{"compound": "ScGaGeSiO7", "space_group": "P1", "system": "-3% biaxial strain in the (001) plane, other dimensions held", "method": "r2SCAN+D3(BJ)-ATM", "mean electron effective mass [m_e]": 0.52}
{"compound": "LiZnPO4", "space_group": "I-4", "system": "-2% uniaxial strain along [001]", "method": "PET-OMat-S (machine-learned potential)", "energy relative to the unstrained cell [meV/atom]": 0.626, "uniaxial stress, positive in tension [GPa]": -0.783}
{"compound": "InGaP2", "space_group": "P3m1, #156", "method": "LDA", "theoretical band gap [eV]": 0.63, "lab value": "InGaP2 (phase not stated): band gap = 1.83 eV (p-type layer in tandem cell)"}
{"compound": "BiSbSe3", "system": "sheet", "method": "HSEsol", "remark": "doubtful", "ionization energy [eV]": 6.24}
{"compound": "WMoO6", "space_group": "P2_1, #4", "method": "PBE0@PBE", "theoretical smallest direct gap [eV]": 3.550}
{"compound": "SiZr3O8", "space_group": "Pmmm, #47", "method": "vdW-DF-cx", "theoretical smallest direct gap [eV]": 1.353}
{"compound": "rhombohedral KNbO3", "space_group": "R3m, #160", "method": "PBE", "formation energy [eV/atom]": -2.69, "lab value": "KNbO3 (orthorhombic perovskite, Amm2): formation enthalpy = -1336 kJ/mol (powder, 298 K, oxide melt solution calorimetry with thermochemical cycle)"}
{"compound": "alpha-MoGe2", "system": "uniaxial ε_[100] = +3.6%, ε_⊥ = 0", "method": "PBEsol", "mean distance to the nearest neighbour [Å]": 2.607, "shortest distance from Mo to its first shell of neighbours [Å]": 2.575, "longest distance from Mo to its first shell of neighbours [Å]": 2.874}
{"compound": "Zr2S3Se", "space_group": "P3m1, #156", "method": "optB88-vdW", "hole mass (harmonic mean over directions) [m_e]": 0.308}
{"compound": "WMoTe4", "system": "two-dimensional structure", "method": "HSE06@PBE", "electron affinity [eV]": 3.21}
{"compound": "Ga4TeSe2S", "space_group": "P3m1, #156", "method": "LDA", "formation energy [eV/atom]": -0.50}
{"compound": "HfGeSi2O8", "space_group": "Pmmm, #47", "method": "HSE06@PBE", "theoretical smallest direct gap [eV]": 3.657}